Computed values

Q: What does GFN1-xTB (tight binding) give for AlP (aluminum phosphide) (space group R$\bar{3}$m, #166)?
A: The Voigt–Reuss–Hill shear modulus is 26.01 GPa, the polycrystalline Young's modulus (Hill) is 67.52 GPa, the C11 is 83.20 GPa, the C12 is 34.29 GPa, the C13 is 35.83 GPa and the C33 is 135.7 GPa.

Q: What does PET-OMAD-S (machine-learned potential) give for LiH (space group Fm-3m)?
A: The Voigt–Reuss–Hill shear modulus is 37.62 GPa, the polycrystalline Young's modulus (Hill) is 84.55 GPa, the C11 is 87.13 GPa, the C12 is 12.63 GPa, the C44 is 37.86 GPa and the Poisson's ratio from the Hill-averaged bulk and shear moduli is 0.124.
Experiment gives it a shear modulus of 35.9 GPa (polycrystal, 298 K, 6Li isotope, ultrasound), a Young's modulus of 77.6 GPa (powder, ultrasonic pulse-echo), a C11 of 67.2 GPa (B1, single crystal, 298 K), a C12 of 15.4 GPa (single crystal, 298 K, 7Li isotope, adiabatic), a C44 of 42.4 GPa (single crystal, ultrasonic sound velocity) and a Poisson's ratio of 0.086 (polycrystal, 298 K, 6Li isotope, ultrasound).

Task: estimate the DFT (PBEsol) result for AlN (aluminum nitride) (in the unit cell of GaN).
Answer: Voigt–Reuss–Hill shear modulus 115.2 GPa, polycrystalline Young's modulus (Hill) 272.9 GPa, C11 318.2 GPa, C12 80.27 GPa and C13 49.21 GPa
When unstrained AlN (P63mc) is measured, the shear modulus is 131 GPa (ceramic, average over several tests, plate impact tests), the Young's modulus is 340 GPa (98% AlN ceramic), the C11 is 410 GPa and the C13 is 99 GPa. When unstrained AlN (wurtzite, P63mc) is measured, the C12 is 149 GPa (298 K).

Q: What does GFN1-xTB (tight binding) give for 3C-silicon carbide?
A: The Voigt–Reuss–Hill shear modulus is 137.3 GPa, the polycrystalline Young's modulus (Hill) is 336.7 GPa, the structural energy difference relative to the P63mc form is -21.27 meV per atom, the Poisson's ratio from the Hill-averaged bulk and shear moduli is 0.226 and the calculated Vickers hardness (empirical relation) is 20.74 GPa.
As measured, SiC (F-43m) has a shear modulus of 192 GPa (zinc blende (3C, beta), quoted earlier experiment), a Young's modulus of 450 GPa (polycrystal, CVD, average of commercial grades), a Poisson's ratio of 0.16 (β, cubic, polycrystal, chemical vapor deposited) and a microindentation hardness of 25.5 GPa (β).

Q: What does DFT (PBEsol) give for CsRbAu$_2$ (space group Fm$\bar{3}$m, #225)?
A: The Voigt–Reuss–Hill shear modulus is 7.85 GPa, the polycrystalline Young's modulus (Hill) is 20.58 GPa, the C11 is 24.37 GPa, the C12 is 15.07 GPa and the C44 is 11.14 GPa.

Task: estimate the PET-OMat-S (machine-learned potential) result for rock-salt ZrN (space group Fm-3m).
Answer: Voigt–Reuss–Hill shear modulus 129.1 GPa, polycrystalline Young's modulus (Hill) 328.1 GPa, C11 485.1 GPa, C12 115.6 GPa, C44 101.2 GPa and Poisson's ratio from the Hill-averaged bulk and shear moduli 0.271
In experiments on it, the shear modulus is 153 GPa (rock salt, average shear modulus), the Young's modulus is 340 GPa (sound velocity), the C11 is 471 GPa (rock salt), the C12 is 88 GPa (295 K, neutron scattering), the C44 is 138 GPa (295 K, neutron scattering) and the Poisson's ratio is 0.25.

Q: What does PBE+D3(BJ) give for Pt3S2Se4 (space group C2/m) (remark: doubtful)?
A: The Voigt–Reuss–Hill shear modulus is 41.57 GPa, the polycrystalline Young's modulus (Hill) is 102.5 GPa, the Poisson's ratio from the Hill-averaged bulk and shear moduli is 0.233, the longitudinal sound velocity v$_l$ (polycrystalline) is 3.573 km s⁻¹, the polycrystalline shear wave velocity is 2.110 km s⁻¹ and the elastic-constant Debye temperature T$_D$ is 260.5 K.

Q: What does WC give for InN (indium nitride) (remark: doubtful)?
A: The Voigt–Reuss–Hill shear modulus is 46.03 GPa, the polycrystalline Young's modulus (Hill) is 122.6 GPa, the C11 is 193.9 GPa, the C12 is 99.84 GPa, the C13 is 80.44 GPa and the C33 is 189.6 GPa.
Experimentally, InN (P63mc) has a C12 of 104 GPa (298 K). Experimentally, InN (P63mc) has a C11 of 225 GPa (film, grazing-incidence inelastic x-ray scattering), a C13 of 108 GPa (film, grazing-incidence inelastic x-ray scattering) and a C33 of 265 GPa (film, grazing-incidence inelastic x-ray scattering).

Task: estimate the PET-OMAD-S (machine-learned potential) result for Lu$_2$ScIn$_9$ (space group P$\bar{3}$m1, #164).
Answer: Voigt–Reuss–Hill shear modulus 22.93 GPa, polycrystalline Young's modulus (Hill) 61.26 GPa, C11 95.87 GPa, C12 48.35 GPa, C13 43.23 GPa and C33 99.04 GPa

Task: estimate the Stillinger-Weber (force field) result for Hg2SSe (space group P3m1).
Answer: Voigt–Reuss–Hill shear modulus 21.29 GPa, polycrystalline Young's modulus (Hill) 57.06 GPa, C11 89.74 GPa, C12 46.85 GPa, C13 42.12 GPa and C33 93.52 GPa

Q: What does MACE-MPA-0 (machine-learned potential) give for Mg$_2$HgS$_3$ (space group P3m1, #156)?
A: The Voigt–Reuss–Hill shear modulus is 17.56 GPa, the polycrystalline Young's modulus (Hill) is 47.48 GPa, the C11 is 82.63 GPa, the C12 is 41.55 GPa, the C13 is 36.62 GPa and the C33 is 86.88 GPa.

Q: What does PET-OMat-S (machine-learned potential) give for Cd3SSeTe (space group P3m1)?
A: The Voigt–Reuss–Hill shear modulus is 14.52 GPa, the polycrystalline Young's modulus (Hill) is 39.09 GPa, the C11 is 65.69 GPa, the C12 is 31.34 GPa, the C13 is 29.02 GPa and the C33 is 71.88 GPa.